Calculated properties

| formula | space group | system | method | remark | result | lab value |
|---|---|---|---|---|---|---|
| KLiNb<sub>2</sub>O<sub>6</sub> | R3 | - | WC | - | cell volume per atom 12.3 Å³/atom | - |
| WSSe | Pm | biaxial ε<sub>∥</sub> = -1.2%, (001) plane | PBE+D3(BJ) | without LO-TO splitting | top zone-centre optical mode 424 cm^-1 | WSSe (P3m1): highest zone-centre phonon 422 cm⁻¹ (film, 1 layer, 10 K, Raman) |
| BaSrTi<sub>2</sub>O<sub>6</sub> | P4mm | - | rSCAN | - | hole effective mass (harmonic mean over directions) 1.214 m0 | - |
| Mg<sub>2</sub>Ni | I4/mcm | - | vdW-DF-C09 | doubtful | DOS within ~0.2 eV of E<sub>F</sub> 0.336 states/eV per atom | - |
| WO<sub>2</sub> | P2<sub>1</sub>/c | lattice parameters set to HfO<sub>2</sub> values | r2SCAN | - | DOS within ~0.4 eV of E<sub>F</sub> 0.734 states/eV per atom | - |
| PbZnSTe | R3m | - | PBEsol | doubtful | hole effective mass (harmonic mean over directions) 0.353 m0 | - |
| PdMn | Pm-3m | lattice parameters set to HgMn values | PBEsol | - | DOS within ~0.4 eV of E<sub>F</sub> 0.601 states/eV per atom; largest single-site spin moment (m<sub>max</sub>) 4.058 μB | unstrained PdMn (CuAuI type, P4/mmm): ordered moment 4.4 μB (for Mn, 298 K, neutron diffraction) |
| Ba<sub>2</sub>OsAlO<sub>6</sub> | Fm-3m | - | LAK | not the ground state; doubtful: a missing or small moment may come from starting with too little spin, or none | cell volume per atom 12.7 Å³/atom | - |
| SrLuAl4Ge4 | P2/m | - | PET-MAD-S 1.6 (machine-learned potential) | - | lowest zone-center optical phonon frequency (negative if imaginary) 75.39 cm^-1 | - |
| Al<sub>4</sub>AsPN<sub>2</sub> | P-42m | - | PBEsol | - | density ρ 3.309 g/cm³; mean nearest-neighbor separation 2.070 angstrom; cell parameter a 4.943 angstrom; lattice constant c 4.966 angstrom; ⟨d⟩ from the Al site to its 4 NNs 2.159 angstrom | - |
| YInH6O6 | P-6 | - | PBEsol | doubtful | hole effective mass (harmonic mean over directions) 1.092 m0 | - |
| La<sub>2</sub>LuAlO<sub>6</sub> | C2/m | under uniaxial strain of -1.2% in the [010] direction | PBE0@PBE | - | calculated energy band gap 6.72 eV | - |